[PET-OMat-S (machine-learned potential)] Mg3NCl3 in Pm-3m, no. 221: lowest optical phonon frequency at Γ (imaginary shown as negative) = -162.6 cm^-1
[MACE-MPA-0 (machine-learned potential)] Hg2Nb2O7 pyrochlore, +1% equibiaxial strain in (001), other strain components zero: lowest optical phonon frequency at Γ (imaginary shown as negative) = -153.5 cm^-1
[PBEsol+D3(BJ)] fluorite cadmium(II) fluoride: lowest optical phonon frequency at Γ (imaginary shown as negative) = 234.1 cm^-1, average electronic part of the relative permittivity = 2.896, orientationally averaged refractive index in the long-wavelength limit = 1.702, n_e − n_o = 0.000 [expt.: electronic permittivity = 2.4, refractive index = 1.55 (at 589 nm)]
[PET-OMAD-S (machine-learned potential)] ordered Si0.5Ge0.5 in I-4m2, no. 119, -2.4% equibiaxial strain in (001), other strain components zero: lowest optical phonon frequency at Γ (imaginary shown as negative) = 73.53 cm^-1
[MACE-MPA-0 (machine-learned potential)] WMo in Cmmm, +1% uniaxial strain along [001]: lowest optical phonon frequency at Γ (imaginary shown as negative) = 150.3 cm^-1
[GGA-PBEsol] scandium orthophosphate in I-4, no. 82: lowest optical phonon frequency at Γ (imaginary shown as negative) = 19.36 cm^-1, average electronic part of the relative permittivity = 2.292, orientationally averaged refractive index in the long-wavelength limit = 1.514, n_e − n_o = 0.000
[GGA-PBE] Al3AsSb2 in Imm2: lowest optical phonon frequency at Γ (imaginary shown as negative) = 66.09 cm^-1
[LDA] wurtzite aluminum arsenide, +0.75% uniaxial deformation along [1-100]: lowest optical phonon frequency at Γ (imaginary shown as negative) = 67.79 cm^-1, average electronic part of the relative permittivity = 9.490, orientationally averaged refractive index in the long-wavelength limit = 3.080 [expt.: unstrained AlAs (F-43m): electronic permittivity = 8.16, refractive index = 3.18 (near the band-gap wavelength)]